{"formula": "AlO(OH)", "sg": "Pmn21", "observed": "bulk modulus 162.9 GPa (single crystal, Brillouin scattering)", "xc": "PBE", "bulk modulus [GPa]": 151}
{"formula": "Ba2YCu3O7", "sg": "Pmmm", "observed": "bulk modulus 103 GPa (oxygen-deficient O7-δ, high-pressure X-ray diffraction)", "xc": "revPBE+D3, Reuss's bound, as under hydrostatic pressure", "bulk modulus [GPa]": 113}
{"formula": "diamond-cubic Ge", "observed": "bulk modulus 77 GPa (diamond structure, single crystal)", "xc": "AM05", "bulk modulus [GPa]": 66}
{"formula": "K2Hg(CN)4", "sg": "Fd-3m", "xc": "B3LYP", "bulk modulus [GPa]": 15}